Computed values

Task: estimate the r²SCANh result for CuC4N2H4Cl2 (space group C2/m) (at 1.5 GPa).
Answer: magnetic moment 0.08 Bohr magnetons per atom

Q: What does PBEsol give for ZrGeO4 (zirconium orthogermanate) (space group I-4m2)?
A: The calculated bandgap is 3.08 eV.

Q: What does r²SCAN give for MoPt2-type Ni2V?
A: The a is 2.500 Å, the b is 3.536 Å, the c-axis lattice parameter is 7.534 Å, the ρ is 8.394 g/cc and the avg. NN distance r_NN is 2.494 Å.
Experiment gives it a = 2.559, b = 3.549, c = 7.641 Å (diffraction, on the paper's own axes).

Q: What does r²SCAN+D3(BJ) give for PtSnS2Se2 (space group P-3m1) ((0001) biaxial strain, ε_∥ = +2%, ε_⊥ = 0) (remark: without LO-TO splitting)?
A: The highest-frequency Γ mode without LO–TO splitting is 330 cm-1.

Task: estimate the evGW0@r²SCAN result for rock salt magnesia (+2% [001] uniaxial strain).
Answer: calculated direct band gap 8.000 eV
In the lab, unstrained MgO (Fm-3m) shows a band gap of 7.7 eV (approximate).

Q: What does HSE06 give for Pd3Sn (space group Pmmn) (remark: without LO-TO splitting)?
A: The highest-frequency Γ mode without LO–TO splitting is 203 cm-1.

Q: What does PBEsol give for ZrW2B2 (space group I4/mmm)?
A: The ΔH_f is -0.36 eV/atom.

Task: estimate the HSE06 result for alpha-zinc pyrovanadate (space group C2/c) (-1.5% [001] uniaxial strain).
Answer: calculated bandgap 4.25 eV

Q: What does PBEsol give for ordered Sn0.5Ge0.5 (space group P-3m1)?
A: The min. optical phonon freq. at Γ (imag. as negative) is 32.86 cm-1, the ρ_ph(300 K) in the ab plane is 51.58 uOhm cm, the e-ph resistivity at 300 K (I ∥ c) is 137.6 uOhm cm, the e-ph coupling constant is 0.449 and the mean free path of electrons at 300 K is 7.261 nm.

Task: estimate the r²SCAN result for CrSi2 (chromium disilicide) (space group Fddd) ((001) biaxial strain, ε = +3%).
Answer: elastic strain energy 20.60 meV per atom and average of the two in-plane principal stresses (tension taken as positive) 8.911 GPa

Q: What does PET-OMat-S+D3(BJ) (machine-learned potential) give for BiIn2CuSe2 (space group I-4m2) (remark: without LO-TO splitting)?
A: The highest-frequency Γ mode without LO–TO splitting is 190 cm-1.

Q: What does r²SCAN give for ordered Cs0.5K0.5RbTe (space group P-3m1)?
A: The Θ_D (elastic) is 115.5 K.

Task: estimate the evGW0@r²SCAN result for AlGaCu2OSe3 (space group P1).
Answer: calculated direct band gap 0.948 eV

Q: What does PBEsol give for B4As3P (space group Cm)?
A: The static dielectric constant is 9.8.

Q: What does PBEsol give for Al2InNAs2 (space group Imm2) ((100) biaxial strain, ε = -1.5%)?
A: The calculated direct band gap is 0.243 eV.

Q: What does r²SCAN give for AlZnAgSc (space group F-43m)?
A: The electron-phonon resistivity at 300 K is 12.2 uOhm cm.

Task: estimate the PBEsol result for WRuAg2 (space group I-4m2).
Answer: min. optical phonon freq. at Γ (imag. as negative) 95.68 cm-1

Task: estimate the r²SCAN result for Ta2HfB6 (space group P6/mmm) (remark: doubtful).
Answer: electron-phonon resistivity at 300 K 8.8 uOhm cm

Q: What does PET-MAD-S 1.6 (machine-learned potential) give for B2PSb (space group P-4m2) (+3.38% shear, axes [110] and [001])?
A: The mean κ_lat (T = 300 K) is 175.6 W/(m K), the in-plane (⊥ c) lattice thermal conductivity at 300 K is 189.1 W/(m K), the lattice thermal conductivity in the c direction at 300 K is 148.6 W/(m K) and the orientation-averaged phonon thermal conductivity at 300 K for isotopically pure material is 222.8 W/(m K).

Task: estimate the HSE06 result for Sn2CdSe2Te (space group P3m1) ((0001) biaxial strain, ε = +3%).
Answer: cell volume per atom 28.1 A^3/atom

Q: What does PBEsol give for Au2PtTi (space group P4/mmm) (remark: without LO-TO splitting)?
A: The highest-frequency Γ mode without LO–TO splitting is 205 cm-1.

Q: What does MVS give for ordered InSBr0.5I0.5 (space group Pmm2) (remark: doubtful)?
A: The average electron effective mass is 0.51 m0.

Q: What does PBEsol give for Cu2ZnSiS4 (space group Pmn21) (-1.5% biaxial strain in the (001) plane)?
A: The calculated bandgap is 1.45 eV.
In the lab, unstrained Cu2ZnSiS4 (orthorhombic, wurtzite-derived, Pmn21) shows a band gap of 3.04 eV.

Task: estimate the r²SCAN result for pyrite-type germanium oxide.
Answer: ν (Hill average) 0.244, longitudinal wave velocity of the polycrystalline aggregate 8.761 km s⁻¹, polycrystalline transverse sound velocity 5.096 km s⁻¹ and Θ_D (elastic) 819.8 K
In experiments on GeO2 (amorphous), the Poisson's ratio is 0.21 and the longitudinal speed of sound is 3.51 km/s. In experiments on GeO2 (rutile, P42/mnm), the transverse speed of sound is 4.85 km/s (polycrystal). In experiments on GeO2 (tetragonal, P42/mnm), the Debye temperature is 870 K.